Simulation summary

* Ba2Li2HfS5 (C2/m): PET-MAD-S 1.6 (machine-learned potential) (remark: without LO-TO splitting) highest phonon wavenumber at q = 0 (without LO–TO splitting) 462 cm-1
* Ge$_2$NiY (No. 63), ε$_{biax}$ = +1% in the (010) plane: PET-OMAD-S (machine-learned potential) total energy per atom referenced to zero strain 1.168 meV/atom, average in-plane normal stress (+ tensile, − compressive) 1.080 GPa
* AlB2-type B$_2$W: GGA-PBEsol volume per atom 9 Å³/atom; vs lab value: volume 8.03 Å³/atom (diffraction)
* AgCuHgGeS4 (I-4), -3% uniaxial strain along [100], other dimensions held: r²SCAN total energy per atom referenced to zero strain 5.886 meV/atom, stress along the uniaxial loading direction (positive for tension) -2.795 GPa